DFT results

Task: estimate the PBE result for GeNiPtSi (P2₁/m).
Answer: volume 14.6 Å³/atom

Task: estimate the PBE+D3(BJ) result for a 2D sheet of BiSbTe₃ (R-3m) (2 layers thick).
Answer: cleavage energy 0.48 J/m2

Q: What does PBEsol give for a (010)-oriented C54 titanium digermanide surface (Fddd) (thickness t = 8.5 Å)?
A: The density of states within about 0.2 eV of the Fermi level is 0.546 states/eV per atom.

Task: estimate the revPBE result for a neutral interstitial lithium atom in N₈SiTi₅ (I-4) (28-atom supercell).
Answer: computed widest gap near the Fermi level 1.055 eV and computed gap between filled and empty levels 0.000 eV

Task: estimate the PBEsol result for CrO₈Ta₂Ti (Imm2).
Answer: volume 10.9 Å³/atom

Task: estimate the PBEsol result for platinum substituting for nickel in Fe₂Ni (P-3m1) (1 in every 9 substituted).
Answer: density of states within about 0.4 eV of the Fermi level 1.261 states/eV per atom, spin polarisation near the Fermi level -36.96 %, net spin moment of the cell 49.72 μB and largest spin moment on one atom 2.436 μB

Q: What does non-SCC DFTB+LJ (tight binding) give for a (11-20)-oriented C₇Si surface (P3m1) (thickness t = 6.6 Å)?
A: The surface energy is 1.88 J/m2.

Q: What does PBEsol give for the (010) surface of Mn2Fe3 (Fmmm) (3.9 Å film) (remark: doubtful)?
A: The mean distance to the nearest neighbour is 2.286 Å, the distance between the film's outermost nuclei is 2.089 Å and the shortest distance between two atoms is 2.111 Å.

Task: estimate the AM05 result for oxygen substituting for nitrogen (next to 3 Si) in ordered Ge₁.₅Si₁.₅N₄ (P-6) (1 in every 16 substituted) (remark: doubtful).
Answer: net spin moment of the cell 0.408 μB and largest spin moment on one atom 0.019 μB

Q: What does PBE give for a (111)-oriented cuprite cuprous oxide surface (thickness t = 10.0 Å)?
A: The ionization energy is 4.82 eV.
Experiment gives it an ionisation energy of 5.62 eV (cuprite, simple cubic, (111) face, 300 K, photoemission with 6 eV laser light).

Q: What does PBEsol give for a (010)-oriented Al₅Cu₃Ni₂ surface (Cm) (thickness t = 4.0 Å)?
A: The surface energy is 1.69 J/m2.

Q: What does r2SCAN+rVV10 give for a 2D sheet of ZrNCl (zirconium nitride chloride) (R-3m) (layer count 1)?
A: The electron affinity is 4.74 eV.

Q: What does PBE0@PBE give for the (100) surface of HfO2 (P42/nmc) (10.8 Å film)?
A: The computed band gap is 6.37 eV.
Measurements on bulk HfO2 (phase not stated) find a band gap of 5.55 eV.

Q: What does PBEsol give for the (11-20) surface of VGe2Sb (R3m) (3.6 Å film)?
A: The density of states within about 0.2 eV of the Fermi level is 0.734 states/eV per atom.

Q: What does LDA give for NiAs-type nickel bismuthide?
A: The density of states within about 0.2 eV of the Fermi level is 0.643 states/eV per atom and the mean Fermi velocity is 6.165 10⁵ m/s.

Task: estimate the PET-OMat-S (machine-learned potential) result for C₃Ta₂Zr (Immm).
Answer: energy of formation -0.77 eV/atom